Simulation summary

LaAgCdP2 (space group P3m1) | GGA-PBEsol | cell volume per atom: 21.6 Å3/atom
hafnium selenide HfSe2 (space group R-3m) | SCAN+rVV10 | cell volume per atom: 25.7 Å3/atom
GaAlNP (space group R3m), (0001) in-plane biaxial strain of +1% | r²SCAN | cell volume per atom: 15.8 Å3/atom
trirutile MgBi2O6 | AM05 | cell volume per atom: 13.0 Å3/atom
1T-VTe2 (space group P-3m1), -1.5% biaxial strain in the (0001) plane | LDA (remark: doubtful) | cell volume per atom: 23.6 Å3/atom [experimental value: unstrained VTe2 (C2/m): volume = 24.47 Å³/atom (diffraction)]
InAl4PAs4 (space group R3m), +1.5% uniaxial strain along [0001] | SevenNet-l3i5 (machine-learned potential) | cell volume per atom: 24.3 Å3/atom
lithium mercury nitride Li4HgN2 (space group R-3m) | vdW-DF2 | cell volume per atom: 11.7 Å3/atom
gallium aluminum arsenide GaAl4As5 (space group Cm) | PET-MAD-S 1.6 (machine-learned potential) | cell volume per atom: 22.9 Å3/atom
HfSSe (space group P3m1), at 0.5 GPa | r²SCAN+D3(BJ) | cell volume per atom: 23.4 Å3/atom
HfZr3C2N2 (space group Cmmm) | r²SCAN+SOC | cell volume per atom: 12.4 Å3/atom
Ba5P4 (space group Cmce), +3% biaxial strain in the (001) plane | r²SCAN | cell volume per atom: 34.3 Å3/atom [experimental value: unstrained Ba5P4 (Pnma): volume = 32.10 Å³/atom (diffraction)]
Ti-Au-Zn compound TiAuZn2 (space group Fm-3m) | SCAN+rVV10 | cell volume per atom: 14.6 Å3/atom
HfNbCN (space group Pmma) | r²SCAN | cell volume per atom: 11.5 Å3/atom
AlB3PNAs2 (space group Cm) | r²SCAN | cell volume per atom: 12.8 Å3/atom
cubic Ni4N, (001) in-plane biaxial strain of -2.4% | LDA | cell volume per atom: 9.4 Å3/atom
tin platinum selenide Sn2PtSe6 (space group P-31m) | rVV10 | cell volume per atom: 25.7 Å3/atom
CdClI (space group P3m1) | rVV10 | cell volume per atom: 30.7 Å3/atom
ZrGeO4 (space group Cmmm), pressure: 4 GPa | LDA | cell volume per atom: 10.6 Å3/atom [experimental value: ZrGeO4 (I41/a) at ambient pressure: volume = 10.41 Å³/atom (diffraction)]
BaMg2SeS2 (space group Immm), -1.5% uniaxial strain parallel to [001] | r²SCAN | cell volume per atom: 24.0 Å3/atom
Ti2PS2 (space group C2/m) | LDA | cell volume per atom: 16.4 Å3/atom
calcium osmium oxide CaOsO4 (space group I41/a) | r²SCAN | cell volume per atom: 12.9 Å3/atom
zinc blende CdS (space group F-43m), -2% uniaxial strain parallel to [110] | Stillinger-Weber (force field) | cell volume per atom: 24.5 Å3/atom [experimental value: unstrained CdS (F-43m): volume = 24.81 Å³/atom (diffraction)]
KGeP (space group P63mc) | r²SCAN | cell volume per atom: 25.1 Å3/atom
Sr-Pd-Zn compound SrPdZn4 (space group F-43m) | SevenNet-0 (machine-learned potential) | cell volume per atom: 18.3 Å3/atom
lead cadmium tin telluride PbCdSn2Te4 (space group P2/m) | HSE | cell volume per atom: 31.6 Å3/atom
TiAuIn2 (space group P4/mmm) | PET-OMat-S (machine-learned potential) | cell volume per atom: 19.7 Å3/atom
magnesium silver tin telluride MgAg2SnTe4 (space group I-4), +2.4% uniaxial strain parallel to [100] | GGA-PBEsol | cell volume per atom: 32.8 Å3/atom
Mg-Pd-Ag compound MgPd2Ag (space group Fm-3m) | LDA | cell volume per atom: 15.0 Å3/atom
ZrV2N (space group P4/nmm) | PET-OMAD-S (machine-learned potential) | cell volume per atom: 12.7 Å3/atom
RbGeH2 (space group C2) | r²SCAN+SOC | cell volume per atom: 24.7 Å3/atom
Ga2Te2S3 (space group C2/m) | rVV10 | cell volume per atom: 26.5 Å3/atom
Si4C3Ge (space group P-43m), +3% biaxial strain in the (001) plane | MS-PBEl | cell volume per atom: 13.3 Å3/atom